First-principles data

GaZr in P4/mmm, lattice parameters set to ZrAl values by hybrid DFT (HSE06) → computed electronic band gap 0.0 eV
Zn5S3SeTe in R3m by PET-OMat-S (machine-learned potential) → mean atomic volume 23 Å3/atom
SiPtO4 in I41md by DFT (r2SCAN) → mean atomic volume 9 Å3/atom
InTlCaBr2Cl2 in Cm by DFT (PBEsol) → orientationally averaged electronic relative permittivity ε_r,∞ 4.138, n_avg (long-wavelength limit, mean over directions) 2.034
Ga2Pd2SrBa in P-3m1 by SCAN+rVV10 → mean atomic volume 25 Å3/atom
Heusler ScPd2Sn in Fm-3m, +3% uniaxial strain along [001], other dimensions held by DFT (r2SCAN) → electron-phonon resistivity at 300 K 58 μΩ·cm [observed: unstrained ScPd2Sn (Fm-3m): resistivity = 86.38 μΩ cm (polycrystal, 300 K, ac van der Pauw four-probe)]
InAg2Au2 in C2/m by DFT (r2SCAN) → average nearest-neighbor distance at the 12-coordinate Ag site 2.948 angstrom
Ag2CaGeS4 in I222, uniaxial [100] strain of +1.5% by MS0 → mean atomic volume 23 Å3/atom